V8Ni [I4/mmm]
functional: DFT-r2SCAN
softest optical mode frequency at q = 0 (negative if unstable): 167.7 1/cm

NbRhPt<sub>3</sub>, (001)-oriented film, about 8 Å thick ({110} on the underlying tetragonal axes)
functional: DFT-PBEsol
density of states N(E) averaged over approximately E<sub>F</sub> ± 0.2 eV: 0.816 states/eV per atom

La<sub>2</sub>W<sub>3</sub>O<sub>12</sub> [C2/c], substitutional Bi impurity at the W site (4-fold site), 1 in 6
functional: DFT-r2SCAN
net spin magnetisation per cell: 1 Bohr magnetons
largest local magnetic moment (spin contribution): 0.227 Bohr magnetons

Yb4Os7Ge6 [Im-3m], neutral B interstitial, 34-atom cell
functional: HISS
density of states N(E) averaged over approximately E<sub>F</sub> ± 0.4 eV: 0.511 states/eV per atom

Ba<sub>3</sub>Sc<sub>2</sub>Bi<sub>4</sub> [C2/m], neutral Sc-on-Bi antisite (3-fold site), 27-atom cell, from the pure elements
functional: SevenNet-0 (machine-learned potential)
formation energy E<sub>f</sub>: 2.68 eV

ZrMnCu<sub>4</sub> [F-43m]
functional: HSEsol
net spin moment: 0.69 μB per atom

InGa2AlSe6 [C2/c], (110) surface, 8.4 Å film
functional: DFT (LDA)
IP: 5.79 eV

Zr<sub>3</sub>AlC<sub>2</sub> MAX phase, substitutional Sn impurity at the Zr site (6-fold site), 1 in 18
functional: r²SCAN+SOC
substitution energy E<sub>sub</sub>: 6.01 eV

Ag<sub>2</sub>GaSnSe<sub>4</sub> [I-4], neutral Ga-on-Sn antisite, 40-atom cell, from the pure elements
functional: DFT-r2SCAN
formation energy E<sub>f</sub>: -1.24 eV

Sc6SeS5 [C2/m], O substituting for S (site 2 of 3), 1 in 20
functional: DFT (LDA)
remark: doubtful: it includes the strain energy of another functional's geometry
substitution energy E<sub>sub</sub>: -0.88 eV

W<sub>3</sub>Ir [Pm-3n]
functional: DFT-PBEsol
density of states N(E) averaged over approximately E<sub>F</sub> ± 0.4 eV: 0.965 states/eV per atom
arithmetic mean of the Voigt and Reuss shear moduli: 145.4 GPa
isotropic Young's modulus in the Voigt–Reuss–Hill (VRH) scheme: 381.5 GPa
second-order elastic constant C<sub>11</sub>: 648.6 GPa
second-order elastic constant C<sub>12</sub>: 183.5 GPa
second-order elastic constant C<sub>44</sub>: 105.1 GPa

Pt2SSeTe2 [P-3m1], Br substituting for S, 1 in 6
functional: r²SCAN+D3(BJ)
density of states N(E) averaged over approximately E<sub>F</sub> ± 0.4 eV: 0.389 states/eV per atom

TiVInC [P6<sub>3</sub>mc], neutral In vacancy, 32-atom cell
functional: PBEsol+DMFT
largest lasting magnetic moment of any d shell in the paramagnetic regime: 0.382 Bohr magnetons
largest instantaneous d-electron local moment: 1.864 Bohr magnetons

ordered Ta<sub>0.2</sub>Nb<sub>0.8</sub>N [Cm]
functional: AM05
remark: doubtful: it includes the strain energy of another functional's geometry
formation enthalpy: -1.26 eV per atom

YbPb<sub>3</sub>, (111)-oriented film, about 8 Å thick
functional: DFT-PBEsol
lattice parameter along the a axis: 6.807 Å
mean nearest-neighbour (NN) spacing: 3.328 Å
z<sub>max</sub> − z<sub>min</sub> of the atomic positions: 5.645 Å

SrZnO<sub>2</sub> [P3<sub>1</sub>21], substitutional N impurity at the O site, 1 in 18
functional: vdW-DF2
net spin magnetisation per cell: 1 Bohr magnetons
largest local magnetic moment (spin contribution): 0.500 Bohr magnetons

Sr<sub>4</sub>HfO<sub>6</sub> [R-3c], neutral H in an interstitial position, 44-atom cell
functional: PBEsol0
remark: doubtful
net spin magnetisation per cell: 0.500 Bohr magnetons
largest local magnetic moment (spin contribution): 0.024 Bohr magnetons

SrPd<sub>4</sub>Si<sub>2</sub> [P4<sub>2</sub>/mnm]
functional: DFT-HSE06
density of states N(E) averaged over approximately E<sub>F</sub> ± 0.4 eV: 0.378 states/eV per atom

MgTe [Fm-3m]
functional: DFT-HSE06
average volume per atom: 26.1 Å3/atom
experimental value: MgTe (P63mc): volume 32.42 Å³/atom (diffraction)

CaAlSiO4F [C2/c], Sb substituting for Si, 1 in 4
functional: MVS
net spin magnetisation per cell: 0.998 Bohr magnetons
largest local magnetic moment (spin contribution): 0.249 Bohr magnetons

ScZr2Bi [Cmcm]
functional: PET-OMAD-S (machine-learned potential)
softest optical mode frequency at q = 0 (negative if unstable): 50.69 1/cm

Li2UTe3 (lithium uranium telluride) [C2/m, #12], (010) facet, d_slab = 6.4 Å
functional: DFT-PBEsol
IP: 4.17 eV

(001)-oriented YZr<sub>2</sub>N<sub>3</sub> surface [I4/mmm], 7.0 Å film
functional: r²SCAN+D3(BJ)
density of states N(E) averaged over approximately E<sub>F</sub> ± 0.2 eV: 0.224 states/eV per atom

MgB7 [C2/m], Lu substituting for Mg (2-fold site), 1 in 8
functional: DFT-HSE06
substitution energy E<sub>sub</sub>: -1.06 eV

(110)-oriented Ti<sub>4</sub>RhAg surface [P4/mmm], 6.4 Å film
functional: HISS
calculated E<sub>gap</sub>: 0.00 eV

RuPd<sub>2</sub>NiGe<sub>2</sub> [P4<sub>2</sub>/nmc]
functional: DFT-PBEsol
density of states N(E) averaged over approximately E<sub>F</sub> ± 0.4 eV: 0.780 states/eV per atom

Pb2MoO5 [C2/m]
functional: DFT-HSE06
calculated largest gap near E<sub>F</sub>: 4.071 eV
calculated gap between the highest occupied and lowest unoccupied levels: 4.071 eV
experimental value: band gap 4.25 eV (single crystal, optical absorption edge)

BaMgAsF [P4/nmm], substitutional Ge impurity at the As site, 1 in 8
functional: PET-OMat-S (machine-learned potential)
substitution energy E<sub>sub</sub>: 1.89 eV

MgYCu<sub>4</sub> [F-43m], substitutional Au impurity at the Cu site, 1 in 16
functional: r²SCAN+rVV10
density of states N(E) averaged over approximately E<sub>F</sub> ± 0.4 eV: 0.431 states/eV per atom

Pt<sub>2</sub>Al<sub>3</sub> [P-3m1], substitutional Ga impurity at the Pt site, 1 in 18
functional: DFT-PBEsol
remark: doubtful
substitution energy E<sub>sub</sub>: 2.60 eV

Cs4BeP2 [R-3m], (11-20) surface, 12.0 Å film
functional: DFT-HSE06
IP: 2.36 eV

(100)-oriented Mg<sub>4</sub>AgCu surface [I422], 6.5 Å film
functional: DFT-r2SCAN
remark: doubtful
density of states N(E) averaged over approximately E<sub>F</sub> ± 0.2 eV: 0.408 states/eV per atom